DFT results

| Crystal | Space group | Case | Theory | Remark | Result | measured |
|---|---|---|---|---|---|---|
| W2Mo3S2Se8 | Cm | nanosheet, 2-layer | HSE12s | - | calculated smallest direct gap 1.787 eV; hole mass (harmonic mean over directions) 1.119 m_e | - |
| Ca5Se4Te | I4/m | (001) surface plane, 11.9 Å thick film | HSE06 hybrid DFT | - | electron affinity 2.3 eV | - |
| K2MnI5Cl | I4mm | - | r2SCAN meta-GGA | - | formation energy -1.2 eV/atom | - |
| MgTiIrRh | F-43m | - | r2SCAN meta-GGA | - | density of states within about 0.4 eV of the Fermi level 0.218 states/eV per atom | - |
| Li2Cu2TeO6 | C2/m | neutral Cu antisite on the Li site, 33 atoms per supercell, pure elements as reference | MACE-MPA-0 (machine-learned potential) | - | formation energy 3.0 eV | - |
| Y3MnAl3SiGe | P-6 | - | TM | - | net magnetic moment 0.2 μB/atom | - |
| CaMgSbI | - | nanosheet | DFT-LDA | - | ionization energy 5.4 eV | - |
| Sn4SiGe5 | Cm | neutral Si antisite on the Ge site (site 5 of 5), 30-atom supercell | HSE06 hybrid DFT | - | density of states within about 0.4 eV of the Fermi level 0.033 states/eV per atom | - |
| La6IrSn2 | P-62m | (10-10) surface, 14.7 Å film | r2SCAN meta-GGA | - | calculated band gap 0.0 eV | - |
| MnAl | Pm-3m | Pd-on-Al substitution, 1 in every 16 substituted | HSE06 hybrid DFT | - | density of states within about 0.4 eV of the Fermi level 0.342 states/eV per atom; spin polarisation near the Fermi level -50.14 %; net spin moment of the cell 59.22 μB; largest spin moment on one atom 3.900 μB | - |
| Nb2AsP | Cm | - | r2SCAN meta-GGA | - | density of states within about 0.4 eV of the Fermi level 0.249 states/eV per atom | - |
| PtCu3 | Pm-3m | Na-on-Pt substitution, 25% Na-doped | WC | - | density of states within about 0.4 eV of the Fermi level 0.356 states/eV per atom | - |
| RhNi4 | I4/m | - | GGA-PBEsol | - | transverse speed of sound in a polycrystal 3.296 km/s; elastic Debye temperature 490.8 K | - |
| Sn3Ge4S3Te4 | Cm | neutral S antisite on the Te site (site 3 of 4), 42-atom supercell | DFT-LDA | - | calculated widest gap near the Fermi level 0.368 eV; calculated gap between filled and empty levels 0.368 eV | - |
| Pd2CuAl | I4/mmm | (100) surface, 8.0 Å film | vdW-DF2 | - | work function 4.7 eV | - |
| Li2UN2 | P-3m1 | - | mBEEF | - | net magnetic moment 0.4 μB/atom | - |
| LaRh6Ge4 | P-6m2 | neutral Ge vacancy (9-fold site), 33-atom cell | HSE06 hybrid DFT | - | density of states within about 0.4 eV of the Fermi level 0.375 states/eV per atom | - |
| Ta5Nb3C8 | P4/mmm | neutral C monovacancy (site 4 of 4), 32-atom supercell | HSE06 hybrid DFT | - | density of states within about 0.4 eV of the Fermi level 0.299 states/eV per atom | - |
| VMo4 | C2/m | (001) surface plane, 5.3 Å thick film | GGA-PBEsol | - | density of states within about 0.2 eV of the Fermi level 0.996 states/eV per atom | - |
| Y2PbTe4 | P-1 | neutral Te monovacancy (4-fold site), 35-atom supercell | DFT-LDA | - | net spin moment of the cell 0.000 μB; largest spin moment on one atom 0.000 μB | - |
| CdCl2 | R-3m | - | SevenNet-l3i5+D3(BJ) (machine-learned potential) | - | volume 25 Å³/atom | volume 24.94 Å³/atom (diffraction) |
| W5Cr3N8 | P3m1 | - | BEEF-vdW | - | density of states within about 0.4 eV of the Fermi level 0.491 states/eV per atom; spin polarisation near the Fermi level 21.60 %; largest spin moment on one atom 1.920 μB | - |
| GaAlAs2 | P-3m1 | (11-20) surface, 5.6 Å film | GGA-PBEsol | doubtful: the cell's symmetry or starting geometry may have kept it from a lower structure | density of states within about 0.2 eV of the Fermi level 0.492 states/eV per atom | - |
| InCu3O2 | Cmce | (110) surface plane, 11.4 Å thick film | HSE06 hybrid DFT | - | ionization energy 4.7 eV | - |